| formula | space group | case | method | remark | calculated energy gap [eV] | experiment |
|---|---|---|---|---|---|---|
| MnCo5Sb | P4/mmm | - | PBEsol | - | 0.00 | - |
| FeCo2Ga | Fm-3m | +2.4% biaxial strain in the (001) plane, other dimensions held | LDA | - | 0.00 | unstrained FeCo2Ga (Fm-3m): band gap 0 eV (metallic, no gap) |
| Ga3As2Sb | P3m1, trigonal | on the lattice of In3As2Sb | r²SCAN-L | - | 0.00 | - |
| V2SnBaO8 | P-3m1, trigonal | - | r2SCAN | - | 3.71 | - |
| AuV | P4/nmm, tetragonal | at 16 GPa | LDA | - | 0.00 | - |
| CdLiCsSe2 | I-4m2, tetragonal | on the lattice of CsLiCdS2 | HSE06 | - | 2.90 | - |
| ZnMg3O4 | P-6m2, hexagonal | - | HSE06 | - | 4.11 | - |
| Te2SeSO8 | Cm, monoclinic | +3% biaxial strain in the (010) plane, other dimensions held | HSE06 | - | 4.23 | - |
| ZnMg5S2Se2Te2 | P1, triclinic | - | HSE06 | - | 2.60 | - |
| AlSc2Cu3O6 | C2/m, monoclinic | - | HSE06 | - | 3.56 | - |
| SnCdK2S3Se | Cm, monoclinic | - | PBEsol | - | 1.21 | - |
| AgCdPt3 | P2/m, monoclinic | - | WC | - | 0.00 | - |
| TaCs3O2S2 | Imm2, orthorhombic | - | DSH | - | 5.62 | - |
| ZnHgMg4O6 | C2/m, monoclinic | - | CAM-B3LYP | - | 6.16 | - |
| molybdenum mononitride | P63/mmc, hexagonal | +2.4% biaxial strain in the (10-10) plane, other dimensions held | HSE06 | - | 0.00 | unstrained MoN (hexagonal, ordered, P63mc): band gap 0 eV (a metal, no gap) |
| Sn2PbZnP3Sb | P1, triclinic | +1% biaxial strain in the (100) plane, other dimensions held | mBJ | - | 0.39 | - |
| Ba2Ca2Au4AsP3 | Cm | - | HSE06 | - | 0.00 | - |
| cubic calcium zirconium oxide | - | - | HSE06 | - | 4.91 | - |
| Ga5PtZr | P4/mmm, tetragonal | - | HSE06 | - | 0.00 | - |
| Au6PdCd | I4/mmm, tetragonal | at 6 GPa | MS-B86bl | - | 0.00 | - |
| AgMgBr3 | R-3, rhombohedral | - | DD-RSH-CAM | - | 5.40 | - |
| Zn2AgLi | Fm-3m, cubic | - | r2SCAN | - | 0.00 | - |
| ZnAu2Sr2Si5 | Amm2, orthorhombic | -1% uniaxial strain along [100] | LDA | - | 0.00 | - |
| SnSi3 | P-4m2, tetragonal | at 0.5 GPa | WC | doubtful: the gap is so narrow that the bands may be crossed or inverted | 0.11 | - |